Compound & Space group & Case & Functional & Remark & Result & experimental value \\
\hline
Fe$_3$Co & #71 & (010) biaxial strain, ε$_∥$ = +4.5%, ε$_⊥$ = 0 & BEEF-vdW & - & net moment 2.4 μB per atom & unstrained Fe0.75Co0.25 (alloy, Im-3m): saturation moment per atom 2.45 μB (magnetization) \\
lanthanum monophosphide & #221 & - & r2SCAN & - & density 5.816 g/cm³; mean distance to the nearest neighbour 3.158 Å; lattice constant a 3.647 Å; mean distance from the P site to its 10 nearest neighbours 3.256 Å & LaP (Fm-3m): density 5.22 g/cm³ \\
CrFe$_2$Ni$_5$ & #139 & (001) biaxial strain, ε = -3% & r2SCAN & doubtful: it relaxed to a cell whose proportions differ from the given one's by over 8% & density of states within about 0.2 eV of the Fermi level 0.876 states/eV per atom; spin polarisation near the Fermi level -11.58 %; largest spin moment on one atom 3.029 μB; energy relative to the unstrained cell 8.541 meV/atom; mean in-plane stress, positive in tension -2.276 GPa & - \\
Ti$_2$WCo$_6$Ni$_3$ & #160 & - & r2SCAN & - & energy of formation -0.1 eV per atom & - \\
ordered Mg$_{0.1}$Cd$_{0.3}$Zn$_{0.6}$S & #6 & - & r2SCAN & - & volume 22 Å³ per atom & - \\
CuCoP2O7 & C2 & at 8 GPa & PBEsol & - & largest spin moment on one atom 2.773 μB & - \\
BaCo$_2$Si & #194 & (0001) biaxial strain, ε = -3.6% & rMS-RPBEl & - & density of states within about 0.2 eV of the Fermi level 0.892 states/eV per atom; spin polarisation near the Fermi level -36.62 %; largest spin moment on one atom 1.192 μB & - \\
CoNi$_3$ & #187 & (0001) biaxial strain, ε = +1% & PBEsol & - & mean Fermi velocity 2.377 10⁵ m/s; spin polarisation near the Fermi level -77.28 %; largest spin moment on one atom 1.682 μB; energy relative to the unstrained cell 2.949 meV/atom; mean in-plane stress, positive in tension 4.345 GPa & unstrained CoNi3 (alloy, Fm-3m): ordered moment 1.9 μB (for Co, neutron diffuse scattering) \\
Al$_3$NbMo$_4$ & #123 & (100) biaxial strain, ε$_∥$ = -1.5%, ε$_⊥$ = 0 & mTASK & - & density of states within about 0.2 eV of the Fermi level 0.508 states/eV per atom & - \\
D019 Fe3Ga & P63/mmc & spins up-up-down & mTASK & - & net moment 0.6 μB per atom & - \\
Sn$_3$Br$_2$I$_4$ & #164 & 6 GPa & rev-vdW-DF2 & - & theoretical smallest direct gap 1.116 eV & - \\
rocksalt strontium monoxide & - & - & G0W0+BSE & - & binding energy of the lowest direct exciton 0.432 eV; energy of the lowest bright exciton 5.318 eV; refractive index at 589 nm with excitons 1.970 & refractive index 1.867 (at 600 nm) \\
IrCuZnGa & #119 & (001) biaxial strain, ε = +2.4% & LDA & - & density of states within about 0.2 eV of the Fermi level 0.353 states/eV per atom; mean Fermi velocity 7.016 10⁵ m/s & - \\
Co5Cu7 & Cmmm & - & EAM (force field) & - & bulk modulus 131 GPa & - \\
Na$_4$GaCl$_5$ & #12 & - & PBEsol & - & energy of formation -1.6 eV per atom & - \\
In7NAs6 & R3m & -0.8% biaxial strain in the (0001) plane & r2SCAN & - & energy relative to the unstrained cell 1.454 meV/atom; mean in-plane stress, positive in tension -1.022 GPa & - \\